1. monazite EuPO4: HSE06 orientation-averaged shear modulus G 59.5 GPa, polycrystalline elastic modulus E 154 GPa, ν_iso 0.290, second-order elastic constant C11 242 GPa, second-order elastic constant C12 72.5 GPa, second-order elastic constant C13 83.6 GPa; vs measured: shear modulus 63 GPa (monazite), Young's modulus 162 GPa (polycrystal)
2. trigonal Te in P3_121, #152: r²SCAN, corrected for spin-orbit coupling computed E_g (direct) 0.36 eV; vs measured: band gap 0.33 eV
3. orthorhombic RbYTe2O6 in Pnma, #62: PBEsol formation energy per atom -1.92 eV atom⁻¹
4. hexagonal Ni13Nd3B2 in P6/mmm, #191: RPBE (remark: 4f moments left out) spin moment at the Ni site 0.33 Bohr magnetons
5. infinite-layer NiLaO2: PBE+U (remark: in its own antiferromagnetic order) net magnetic moment μ 0.00 μB/atom
6. CaFe2O4-type In2SrO4: rVV10 computed E_g (direct) 1.69 eV; vs measured: band gap 3.6 eV (tunnel structure)
7. α-CoI2 in P-3m1, #164: PBE+U volume per atom 36.8 A^3/atom
8. Sb5O7I in P21/c: PBE a-axis length 7.094 angstrom, b-axis length 13.299 angstrom, c-axis length 13.890 angstrom, unit-cell angle β 122.32 °
9. BaTm2CuO5 in Pnma: LDA formation energy per atom -3.12 eV atom⁻¹
10. FeSO4 in Pnma: PBEsol formation energy per atom -1.27 eV atom⁻¹; vs measured: FeSO4 (phase not stated): formation enthalpy -920 kJ/mol, or -1.59 eV/atom (298 K)
11. tetragonal KN3: BLYP formation energy per atom -0.05 eV atom⁻¹; vs measured: formation enthalpy -0.00358 eV/atom
12. rock salt ZrC: revPBE bulk modulus K 216 GPa; vs measured: bulk modulus 227.9 GPa (NaCl type)
13. rock salt LiBr: LDA formation energy per atom -1.60 eV atom⁻¹; vs measured: formation enthalpy -1.82 eV/atom (NaCl type, 298 K)
14. cubic BaF2: AM05 long-wavelength transverse optical (TO) phonon frequency 168 cm^-1; vs measured: zone-centre TO phonon 184 cm⁻¹ (infrared absorption)
15. alpha-SnSe in Pnma, #62: BEEF-vdW second-order elastic constant C33 25.8 GPa, second-order elastic constant C44 24.7 GPa, second-order elastic constant C66 8.9 GPa
16. Al5Er3O12 garnet: LDA a-axis length 11.805 angstrom; vs measured: a = 11.98 Å (garnet)
17. rock salt LiF: HSE06 Θ_D 726 K; vs measured: Debye temperature 737 K (calorimetric, from T^3 law near 0 K)
18. V2GeC MAX phase: revTPSS second-order elastic constant C33 310 GPa, second-order elastic constant C44 169 GPa, second-order elastic constant C66 88.5 GPa
19. CrBr3 in R-3: MS2 spin moment at the Cr site 2.75 Bohr magnetons; vs measured: ordered moment 2.83 μB (rhombohedral BiI3 type, for Cr, polarized neutron diffraction)
20. fluorite-type SrCl2 in Fm-3m: HSE06+D3 bulk modulus K 40 GPa; vs measured: bulk modulus 36.2 GPa
21. Fe2VSn in Fm-3m: LAK net magnetic moment μ 0.92 μB/atom
22. C15 Bi2Cs: HSE06+D3 a-axis length 9.501 angstrom; vs measured: a = 9.746 Å (C15)
23. tetragonal scheelite BiVO4 in I41/a: PBE+D3 formation energy per atom -1.99 eV atom⁻¹
24. cubic Cr2HgSe4 in Fd-3m, #227: PBE+U net magnetic moment μ 0.86 μB/atom; vs measured: net moment 0.857 μB/atom (give or take 0.1, at 2 K, by magnetometry, on a single crystal)